r2SCAN predicts that wurtzite AlAs (P63mc, No. 186) (remark: doubtful) has an effective mass of electrons of 0.32 m_0. As measured, AlAs (F-43m) has an electron mass of 0.34 m_e (300 K, density-of-states, per valley).

PBE predicts that ordered FeSe0.5Te0.5 (P-6m2, No. 187) has a ΔHf of 0.01 eV atom⁻¹.

PW91 predicts that simple hexagonal Sn has a mean density of states in a window of roughly ±0.4 eV centred on EF of 0.502 states/eV per atom.

r2SCAN predicts that a two-dimensional (2D) nanosheet of MoSe2 (remark: doubtful: it includes the strain energy of another functional's geometry) has a ΔHf of -0.74 eV atom⁻¹.

r2SCAN predicts that MnNiSi (P63/mmc, No. 194) has a magnetization M of 0.97 μB per atom. When MnNiSi (Pnma) is measured, the saturation moment per atom is 0.8733 μB (saturation magnetization).

PET-OMat-S+D3(BJ) (machine-learned potential) predicts that SbAsS2I2 (P21/m, No. 11) (m/n superlattice, m = 4, n = 4) has a volume of 27.8 Å^3/atom.

r²SCAN+rVV10 predicts that a two-dimensional (2D) nanosheet of InSe (bilayer, parallel stacking, Se over Se) has an interlayer binding energy of the bilayer of 0.132 J/m².

rev-vdW-DF2 predicts that a two-dimensional (2D) nanosheet of PbSe (2L, parallel, top-layer Pb over bottom-layer Se) (remark: doubtful) has an ionization potential of 6.42 eV.

MACE-MPA-0 (machine-learned potential) predicts that MgCdHg4Se6 (C2, No. 5) (m/n superlattice, m = 2, n = 2) (remark: doubtful: it relaxed to a cell whose proportions differ from the given one's by over 8%) has a volume of 29.0 Å^3/atom.

LDA gives a two-dimensional (2D) nanosheet of CdI2 (two stacked monolayers, same orientation, iodine above deeper-lying iodine) an interlayer binding energy of the bilayer of 0.156 J/m².

PBEsol predicts that InAlO3 (P63/mmc) has a mass density of 5.757 g/cm^3, an average nearest-neighbor distance ⟨dNN⟩ of 1.943 Å, a unit-cell edge length a of 3.258 Å, a unit cell dimension c of 11.91 Å and an average distance from Al to its 5 nearest neighbors of 1.885 Å.

PBE predicts that LiMg (P-6m2, No. 187) (m/n superlattice, m = 3, n = 3) has a volume of 21.5 Å^3/atom.

MS2 gives La4BiSbO4 (P4/mmm, No. 123) (m/n superlattice, m = 1, n = 1) (remark: doubtful) a mean density of states in a window of roughly ±0.4 eV centred on EF of 0.170 states/eV per atom.

SCAN predicts that CoPtCu2 (P4mm) (remark: doubtful: it includes the strain energy of another functional's geometry) has a ΔHf of -0.05 eV atom⁻¹.

PBE+D3(BJ) gives a two-dimensional (2D) nanosheet of TaS2 a unit-cell edge length a of 3.311 Å, an average nearest-neighbor distance ⟨dNN⟩ of 2.472 Å and a distance between the outermost atomic planes of 3.136 Å.

PBEsol gives ordered PdGe0.5Si0.5 (Pmn21, No. 31) a mean density of states in a window of roughly ±0.4 eV centred on EF of 0.265 states/eV per atom.

WC gives vacancy-ordered double perovskite Cs2SnCl6 (Fm-3m) a calculated energy band gap of 2.65 eV. When it is measured, the optical gap is 4.4 eV (cubic vacancy-ordered perovskite, powder, optical absorption).

PBE gives TaWSe2S2 (P-6m2) (2 + 2 superlattice) (remark: doubtful: it includes the strain energy of another functional's geometry) a ΔHf of -0.83 eV atom⁻¹.

EAM (force field) predicts that Co6NiPd (Pmn21, No. 31) (m/n superlattice, m = 2, n = 2) has a volume of 11.7 Å^3/atom.

LAK gives MnFe3Pt2Co2 (Amm2, No. 38) (remark: doubtful: it includes the strain energy of another functional's geometry) a ΔHf of -0.20 eV atom⁻¹.

LAK gives Mg2Pt2TlHgSi2 (P3m1, No. 156) (m/n superlattice, m = 1, n = 1) a calculated energy band gap of 0.00 eV.

HSE06@PBE predicts that a two-dimensional (2D) nanosheet of ordered In0.5Ga0.5Se0.5Te0.5 (2L, parallel, top-layer Se over bottom-layer Ga) has a calculated energy band gap of 1.65 eV.

SevenNet-0 (machine-learned potential) gives Fe2CoRhN (P4/mmm) (1 + 1 superlattice) a G_VRH of 43.87 GPa, an E_VRH of 121.2 GPa, an elastic tensor component C11 of 240.2 GPa, an elastic tensor component C12 of 104.7 GPa, an elastic tensor component C13 of 130.9 GPa and an elastic tensor component C33 of 356.6 GPa.

r2SCAN gives LaPtGe (I41md, No. 109) a volume of 23.0 Å^3/atom.

PBE+D3(BJ) predicts that a sheet of TiSSe (two layers, turned 180°, Se over S) (remark: doubtful) has a vacuum work function of 5.50 eV.

PET-MAD-S 1.6+D3(BJ) (machine-learned potential) predicts that a sheet of ZrS2 has a ΔHf of -1.81 eV atom⁻¹.

LDA gives CsRbSnCl6 (F-43m, No. 216) (m/n superlattice, m = 1, n = 1) (remark: doubtful) a directionally averaged hole effective mass (harmonic mean) of 1.533 m_0.

PBE+D3(BJ) predicts that a two-dimensional (2D) nanosheet of InTe (double layer, 180° relative rotation, Te facing a hollow of the other layer) has an interlayer binding energy of the bilayer of 0.313 J/m².

TPSS predicts that InLiO (P4/mmm, No. 123) (remark: doubtful: it includes the strain energy of another functional's geometry) has a ΔHf of -1.15 eV atom⁻¹.

r²SCAN+rVV10 gives a two-dimensional (2D) nanosheet of CdSc2Se4 (bilayer, 180° twist, Se on top of Sc) (remark: doubtful) an electron affinity χ of 4.10 eV.

PET-OMat-S (machine-learned potential) predicts that CsRbSe (P4/nmm, No. 129) (m/n superlattice, m = 1, n = 1) has a G_VRH of 5.55 GPa, an E_VRH of 14.54 GPa, a Hill-averaged Poisson ratio of 0.310, a polycrystalline P-wave velocity of 2.426 km/s, an aggregate shear-wave velocity VS of 1.272 km/s and a Debye temperature ΘD from the average sound velocity of 116.5 K.

PBE gives Pd4BiAs2PBr4 (P1) (1 + 1 superlattice) an average distance from Bi to its 4 nearest neighbors of 2.781 Å.